Pb3ZnSTe2Se (space group Pm) was studied in HSE06, where its mean distance from Te to its nearest neighbour equals 2.760 Å and its mean distance from Se to its nearest neighbour equals 2.481 Å.
Within PBEsol, In₂Al₃PAs₄ (space group I4̄m2) (at 2 GPa) (remark: without LO-TO splitting) is found to have a highest zone-center phonon frequency of 412 cm-1.
MgCd₂S₃ (space group P3m1) (-3% biaxial strain in the (0001) plane) was studied in HSE06, where its theoretical band gap equals 2.45 eV.
Al2TeSe4 (space group I4/m) (-2% uniaxial strain along [110]) was studied in evGW0@r2SCAN, where its theoretical band gap equals 2.69 eV.
MnZn₃Te₄ (space group P4̄2m) was studied in WC, where its theoretical band gap equals 1.07 eV.
Within r2SCAN, Mg₃SnS₄ (space group P4/mmm) (+3.6% shear strain between [100] and [001]) is found to have a lowest optical phonon at the zone centre (negative if imaginary) of 65.22 cm⁻¹.
Within HSE06, VAu (space group P4/nmm) (on the lattice of TiAu) is found to have a net magnetic moment of 0.93 μB/atom.
cubic calcium fluoride (+2.25% shear strain between [110] and [001]) was studied in SCAN, where its energy relative to the unstrained cell equals 0.708 meV/atom and its shear stress equals 0.736 GPa.
Within r2SCAN, ScHfRh₂ (space group Fm3̄m) (remark: without LO-TO splitting) is found to have a highest zone-center phonon frequency of 239 cm-1.
RhSn₂ (space group Fm3̄m) (+2% biaxial strain in the (001) plane, other dimensions held) was studied in rev-vdW-DF2, where its density of states within about 0.2 eV of the Fermi level equals 0.468 states/eV per atom, its mean Fermi velocity equals 7.244 10⁵ m/s, its energy relative to the unstrained cell equals 10.94 meV/atom and its mean in-plane stress, positive in tension equals 3.628 GPa.
Hf₂GeS₄Se₂ (space group Cm) (-1.5% uniaxial strain along [010], other dimensions held) was studied in HSE06+D3(BJ), where its theoretical band gap equals 0.77 eV.
Within r2SCAN, MgAuAgIn (space group F-43m) is found to have a density of states within about 0.2 eV of the Fermi level of 0.218 states/eV per atom, a mean Fermi velocity of 13.81 10⁵ m/s, a Drude plasma energy (mean over directions) of 7.722 eV and a resistivity times mean free path, ρλ (mean over directions) of 11.73 10⁻¹⁶ Ω m².
Li2GaBS4 (space group I-4) was studied in r2SCAN, where its mean electron effective mass equals 0.46 m_e.
Within HSE06, Ba₂HfS₂Se₂ (space group I4/mmm) (+2.4% biaxial strain in the (001) plane) is found to have a lowest optical phonon at the zone centre (negative if imaginary) of 46.06 cm⁻¹.
Within r2SCAN+rVV10, PtMo2S3Se3 (space group P3m1) is found to have a lowest optical phonon at the zone centre (negative if imaginary) of 23.75 cm⁻¹.
Within PBEsol, Ga₅Sc₃N₈ (space group P3m1) is found to have a static dielectric constant of 12.0.
VHf₂S₃Se₃ (space group P3m1) was studied in rVV10, where its density of states within about 0.2 eV of the Fermi level equals 0.235 states/eV per atom, its spin polarisation near the Fermi level equals 78.92 %, its shear modulus (Hill average) equals 23.49 GPa, its Young's modulus (Hill average) equals 58.65 GPa, its elastic constant C11 equals 118.2 GPa and its elastic constant C12 equals 31.99 GPa.
La₃CoAl₃Si₂ (space group P6̄2m) was studied in HSE03, where its density of states within about 0.2 eV of the Fermi level equals 0.239 states/eV per atom.
YScCd (space group I4mm) was studied in PBEsol, where its lowest optical phonon at the zone centre (negative if imaginary) equals 111.6 cm⁻¹.
Ra₂YMoO₆ (space group Fm3̄m) was studied in r2SCAN, where its lattice constant a equals 8.475 Å, its density equals 7.998 g/cm³, its mean distance to the nearest neighbour equals 2.210 Å, its shortest distance from Ra to its first shell of neighbours equals 3.000 Å and its longest distance from Ra to its first shell of neighbours equals 3.000 Å.
Within r2SCAN, Hg₂GeSiAs₄ (space group I4̄) (-2% uniaxial strain along [001]) is found to have a lattice constant a of 5.984 Å, a lattice constant c of 10.99 Å, a density of 6.765 g/cm³, a mean distance to the nearest neighbour of 2.448 Å, a shortest distance from Ge to its first shell of neighbours of 2.448 Å and a longest distance from Ge to its first shell of neighbours of 2.448 Å.
Within r2SCAN, VFe₂Cu (space group I4̄m2) (remark: doubtful) is found to have a volume of 12.1 Å³/atom.
Measurements on Al2O3 (corundum, R-3c) find a highest zone-centre phonon of 751 cm⁻¹ (ceramic, Raman backscattering). Within r2SCAN, alumina (space group Pnma) (remark: without LO-TO splitting) is found to have a highest zone-center phonon frequency of 952 cm-1.
Within r2SCAN, stannite Cu₂CdSiTe₄ (space group I4̄2m) (+1% biaxial strain in the (001) plane) is found to have a lowest optical phonon at the zone centre (negative if imaginary) of 44.82 cm⁻¹.
silver fluoride (space group P6₃/mmc) (+2.4% biaxial strain in the (0001) plane, other dimensions held) was studied in LAK, where its energy relative to the unstrained cell equals 5.429 meV/atom and its mean in-plane stress, positive in tension equals 2.932 GPa.
Al5As2Sb3 (space group R-3m) (-2% biaxial strain in the (11-20) plane) was studied in PBEsol, where its lowest optical phonon at the zone centre (negative if imaginary) equals 48.72 cm⁻¹.
Within LDA, SnGe₅ (space group P3m1) (at 4.5 GPa) is found to have a volume of 22.3 Å³/atom.
Cd5STe4 (space group I-4) (+1.12% shear strain between [001] and [110]) was studied in PBEsol+D3(BJ), where its theoretical band gap equals 0.54 eV.
Within PBEsol, ZrNbV₂Ge₂ (space group P4mm) is found to have a phonon-limited resistivity at 300 K of 25.1 μΩ cm.
Zr₃Ti₃Te₄ (space group Amm2) (+2% uniaxial strain along [100]) was studied in HSE06+D3(BJ), where its energy relative to the unstrained cell equals 6.046 meV/atom and its uniaxial stress, positive in tension equals 4.530 GPa.
MoPt₃ (space group Pmmn) (+1.6% biaxial strain in the (100) plane) was studied in PBEsol (remark: without LO-TO splitting), where its highest zone-center phonon frequency equals 203 cm-1.
Within PBEsol, TlMgAlCl₆ (space group P312) is found to have an elastic constant C33 of 25.14 GPa, an elastic constant C44 of 9.00 GPa, a Poisson's ratio (Hill average) of 0.314, a longitudinal speed of sound in a polycrystal of 3.365 km/s, a transverse speed of sound in a polycrystal of 1.752 km/s and an elastic Debye temperature of 195.3 K.